Q: What does r2SCAN+SOC give for CrTiSi3C5 [P3m1]?
A: The largest spin moment on one atom is 2.177 μB and the largest orbital moment on one atom, in size is 0.016 μB.

Task: estimate the HSE06 result for Ba3Ti2S6 [I4/mmm] (+1% biaxial strain in the (001) plane, other dimensions held).
Answer: largest spin moment on one atom 0.836 μB

Q: What does MS2 give for Cd2MnCl6 [P-31m]?
A: The largest spin moment on one atom is 4.538 μB.

Task: estimate the HSE12 result for europium polonide [Fm-3m].
Answer: largest spin moment on one atom 7.003 μB

Task: estimate the HSE12 result for 1T-vanadium(IV) sulfide.
Answer: largest spin moment on one atom 1.184 μB

Q: What does HSE06 give for MgVO3 [Cmcm] (-0.8% biaxial strain in the (100) plane)?
A: The largest spin moment on one atom is 0.780 μB, the energy relative to the unstrained cell is 1.595 meV/atom and the mean in-plane stress, positive in tension is -2.329 GPa.

Measurements on Rb2CrCl4 (I4/mmm) find an ordered moment of 3.8 μB (K2NiF4 type, for Cr, 4.3 K, neutron scattering).
Q: What does HISS give for dirubidium tetrachlorochromate [I4/mmm]?
A: The largest spin moment on one atom is 3.644 μB.

Task: estimate the r2SCAN result for Mn5S4Se [Cm] (remark: not the ground state).
Answer: largest spin moment on one atom 4.487 μB

Task: estimate the WC result for Ti6In2ON [Fm-3m] (remark: doubtful: the smearing may have much effect on the result).
Answer: largest spin moment on one atom 0.000 μB

Q: What does PBEsol give for Co2GeS4 [I-42m]?
A: The largest spin moment on one atom is 1.151 μB.

Task: estimate the HSE06 result for Sr2FeAuO6 [R-3] (remark: not the ground state).
Answer: largest spin moment on one atom 4.093 μB

Task: estimate the r2SCAN result for La2Mn2O3Te2 [I4/mmm] (-0.8% biaxial strain in the (100) plane) (remark: doubtful: the result may have an error that comes from the set-up or the analysis).
Answer: largest spin moment on one atom 4.117 μB

In the lab, unstrained NiTiO3 (R-3) shows an ordered moment of 2.25 μB (powder, for Ni, neutron diffraction).
Q: What does rVV10+U+SOC give for ilmenite nickel titanium oxide (-1.5% uniaxial strain along [0001], other dimensions held) (remark: not the ground state)?
A: The largest spin moment on one atom is 1.762 μB and the largest orbital moment on one atom, in size is 0.141 μB.

Task: estimate the PBEsol result for NaTlFe2Te4 [C2].
Answer: largest spin moment on one atom 2.567 μB

Task: estimate the HSE06 result for NaCrTiS4 [Cm].
Answer: largest spin moment on one atom 2.924 μB

Q: What does r2SCAN give for MnSiO3 [R-3] (on the lattice of MnGeO3)?
A: The largest spin moment on one atom is 4.346 μB.

Task: estimate the LDA result for caesium hexafluoroosmate(V) [R-3].
Answer: largest spin moment on one atom 1.909 μB

Q: What does r2SCAN+rVV10 give for SnMn2S6 [P-3m1] (on the lattice of TiMn2S6)?
A: The largest spin moment on one atom is 3.128 μB.

Q: What does r2SCAN+SOC give for gadolinium disilicate [C2/m] (+1.5% biaxial strain in the (100) plane, other dimensions held)?
A: The largest spin moment on one atom is 6.733 μB and the largest orbital moment on one atom, in size is 0.004 μB.

Q: What does HSE06 give for Rb2CrBr4 [I4/mmm] (on the lattice of Rb2CrCl4)?
A: The largest spin moment on one atom is 3.675 μB.

Task: estimate the HSE06 result for Eu4Sb2O [I4/mmm].
Answer: largest spin moment on one atom 6.896 μB

Q: What does r2SCAN0 give for CsErS2 [R-3m] (-1.2% biaxial strain in the (0001) plane)?
A: The largest spin moment on one atom is 2.956 μB.

Task: estimate the r2SCAN result for MgFeO4 [Pnc2] (on the lattice of MgRuO4).
Answer: largest spin moment on one atom 2.206 μB

Q: What does PBEsol+SOC give for HgMn3STe3 [Amm2] (remark: not the ground state)?
A: The largest spin moment on one atom is 4.276 μB and the largest orbital moment on one atom, in size is 0.027 μB.

Q: What does HSE06 give for ScV3O6 [R3]?
A: The largest spin moment on one atom is 1.675 μB.

Q: What does HSE06+D3(BJ) give for ZrTiVS6 [Cm]?
A: The largest spin moment on one atom is 1.042 μB.

Task: estimate the HSE06 result for Mn2HfGeN4 [Cm] (remark: not the ground state).
Answer: largest spin moment on one atom 4.186 μB

Task: estimate the r2SCAN result for MgNiO2 [I41/amd] (-1% biaxial strain in the (001) plane) (remark: not the ground state).
Answer: largest spin moment on one atom 1.686 μB, energy relative to the unstrained cell 2.329 meV/atom and mean in-plane stress, positive in tension -4.160 GPa

When BaMn2Bi2 (ThCr2Si2-type, I4/mmm) is measured, the ordered moment is 3.83 μB (single crystal, for Mn, 4 K, single-crystal neutron diffraction).
Q: What does HSE06 give for BaMn2Bi2 [P-3m1] (remark: not the ground state)?
A: The largest spin moment on one atom is 4.747 μB.

Q: What does r2SCAN+SOC give for Sc3VO4Cl4 [Fmm2]?
A: The largest spin moment on one atom is 1.844 μB and the largest orbital moment on one atom, in size is 0.023 μB.

Q: What does EV93 give for VMoSe2Te2 [P-6m2]?
A: The largest spin moment on one atom is 1.040 μB.

Q: What does r2SCAN give for rhombohedral nickel(III) fluoride [R-3c]?
A: The largest spin moment on one atom is 0.960 μB.